DFT results

When Sr5Mn5O13 in P4/m is calculated with HSE06, the mean atomic volume is 12.2 Å^3/atom. Experiment gives Sr5Mn5O13 (P4/m) a volume of 12.29 Å³/atom (293 K, diffraction). We ran r2SCAN on Ti2NbSi in Cmcm and found that its magnetic moment per atom is 0.00 μB per atom. When defect chalcopyrite HgGa2Se4 in I-4 is calculated with r2SCAN, the formation energy from the elements is -0.61 eV atom⁻¹. We ran r2SCAN on NiCrO4 in Cmcm and found that its theoretical direct band gap is 1.71 eV. We ran diffusion Monte Carlo on cohesion (with LDA's fixed nodes) on orthorhombic BeSiN2 in Pna2_1 and found that its diffusion Monte Carlo cohesive energy is 5.89 eV atom⁻¹. When Ba3Y2O5F2 in I4/mmm is calculated with r2SCAN, the volumetric mass density is 5.40 g/cm³, the formation energy with respect to competing phases is 21 meV/atom and the cohesive energy Ec is 6.10 eV atom⁻¹. We ran r2SCAN on Ga2AlN3 in Cmc21 and found that its shear modulus is 120 GPa and its E-modulus is 300 GPa. When Fe3Pd8 in C2/m is calculated with r2SCAN, the magnetic moment per atom is 1.11 μB per atom. We ran the RPA on formation and cohesion (on r2SCAN's orbitals) on Au2O3 in Fdd2 and found that its RPA energy of formation ΔEf is -0.02 eV atom⁻¹ and its cohesive energy E_coh from ACFDT-RPA is 2.81 eV atom⁻¹. In experiments on Au2O3 (Fdd2), the formation enthalpy is -3 kcal/mol. We ran HSE06 on ZrV3O9 in Cc (remark: the magnetic order is undecided) and found that its maximum atomic magnetic moment μ_max is 0.66 μ_B, its saturation magnetization is 0.05 T and its energy advantage of parallel spin alignment over the best alternative arrangement is 0.0 meV per magnetic atom. We ran r2SCAN+rVV10 on the (111) surface of NaAgCdS2 in P2/m and found that its IP is 4.98 eV. We ran r2SCAN+rVV10 on the (10-1) surface of InSnF3 in Cm (remark: perhaps lowered by a distortion) and found that its surface energy is 0.29 J/m². We ran r2SCAN+U+rVV10 on Fe2(C2O4)(HPO4)2·2H2O in P-1 and found that its bulk modulus is 43 GPa. We ran r2SCAN on the (111) surface of LiAgF3 in Cmmm and found that its surface energy is 0.42 J/m². We ran r2SCAN on Sc2Ni6B in Fm-3m (remark: the magnetic order is undecided) and found that its magnetic moment per atom is 0.09 μB per atom. When CdSb2 in I4122 is calculated with HSE06, the theoretical VBM–CBM gap is 0.39 eV. When MgAl2S4 in I-4 is calculated with r2SCAN, the volumetric mass density is 2.21 g/cm³, the formation energy with respect to competing phases is 7 meV/atom and the cohesive energy Ec is 4.35 eV atom⁻¹. We ran PBEsol+DMFT at 600 K with a fixed double counting, paramagnetic on MoMn2B4 in Immm and found that its band gap of the paramagnetic state from DMFT is 0.0 eV, its maximum instantaneous local moment along a single axis (DMFT) is 2.37 μ_B and its largest long-lived local moment of the paramagnet along a single axis from dynamical mean-field theory is 1.53 μ_B. We ran r2SCAN on Na4RuO4 in P-1 and found that its mean atomic volume is 14.0 Å^3/atom. When Na2BaS2 in P-3m1 is calculated with r2SCAN+rVV10, the shear modulus is 22 GPa and the E-modulus is 56 GPa. We ran HSE06 on Ba2OTe in P4/nmm and found that its theoretical direct band gap is 1.61 eV and its theoretical energy gap including spin-orbit interaction is 1.42 eV. Experiment gives it an optical gap of 3.0 eV (approximate value). We ran r2SCAN on GdCoAl4 in Pmma and found that its mean atomic volume is 17.0 Å^3/atom. We ran r2SCAN+U on LaBi3Ni4O12 in P1 and found that its magnetic moment per atom is 0.00 μB per atom. We ran r2SCAN on Gd3As2Te in P-3m1 and found that its mean atomic volume is 27.0 Å^3/atom.